DFT results

DFT-PBEsol gives MnCo3 [P63/mmc] (remark: doubtful) a calculated density of 9.438 g/cm³, an avg. NN distance rNN of 2.415 Å, a unit cell dimension a of 4.903 Å, a lattice parameter c of 3.917 Å and a mean distance between the cobalt site and the 12 closest atoms of 2.433 Å.

rev-vdW-DF2 gives Cd3Se2Te [P-3m1] a calculated density of 6.952 g/cm³, an avg. NN distance rNN of 2.886 Å, a unit cell dimension a of 4.097 Å, a lattice parameter c of 10.23 Å and a mean first-shell distance at the Cd site of 2.902 Å.

DFT-r2SCAN gives HfZr2VN4 [Cm] a volume of 11.3 Å3/atom.

DFT-r2SCAN gives In6TaVO8 [Pmm2] a volume of 19.2 Å3/atom.

PET-MAD-S 1.6 (machine-learned potential) predicts that Mg2GeO4 [I-42d] has a volume of 12.1 Å3/atom. As measured, Mg2GeO4 (Fd-3m) has a volume of 10.01 Å³/atom (diffraction).

DFT-r2SCAN predicts that CrAlF6 [Fm-3m] has an average electron effective mass of 1.62 m0.

PET-OMat-S (machine-learned potential) gives Zn5S2Se2Te [R3m] a volume of 19.2 Å3/atom.

AM05 predicts that TaNbC2 [P-3m1] (remark: doubtful: it includes the strain energy of another functional's geometry) has an E_f of -0.41 eV/atom.